Calculated properties

1. SrCa3Mn8O16 in P1: r2SCAN+U largest atomic moment 3.36 μB, magnetisation 0.00 T, lead of parallel spins over the best other order -21 meV per magnetic atom
2. V2WCr in Fm-3m: r2SCAN largest atomic moment 1.61 μB, magnetisation 0.00 T, size of the spin polarisation at Fermi level 0.00 %
3. Ni8C in C2/m: PBEsol (remark: the magnetic order is undecided) largest atomic moment 0.68 μB, magnetisation 0.41 T, size of the spin polarisation at Fermi level 65 %, lead of parallel spins over the best other order -1 meV per magnetic atom
4. V2CrB6 in P6/mmm: revTPSS (remark: the magnetic order is undecided) largest atomic moment 1.17 μB, magnetisation 0.17 T, size of the spin polarisation at Fermi level 3 %, lead of parallel spins over the best other order -4 meV per magnetic atom
5. Nb2MnFeRuSi in P21/m: r2SCAN largest atomic moment 2.64 μB, magnetisation 0.00 T, size of the spin polarisation at Fermi level 0.00 %, lead of parallel spins over the best other order -14 meV per magnetic atom
6. MnFe4Si3 in Cmcm: r2SCAN largest atomic moment 3.36 μB, magnetisation 0.00 T, size of the spin polarisation at Fermi level 0.00 %, lead of parallel spins over the best other order -4 meV per magnetic atom [observed: MnFe4Si3 (alloy, P63/mcm): saturation moment per atom = 0.9523 μB (20 K, vibrating-sample magnetometry)]
7. GdHfW3(N2)(N3)23 in P1: r2SCAN+rVV10 largest atomic moment 6.88 μB, magnetisation 0.00 T, lead of parallel spins over the best other order -2 meV per magnetic atom
8. MnTiW4Se12 in P-6: r2SCAN (remark: the magnetic order is undecided) largest atomic moment 2.65 μB, magnetisation 0.03 T, size of the spin polarisation at Fermi level 98 %, lead of parallel spins over the best other order 0.0 meV per magnetic atom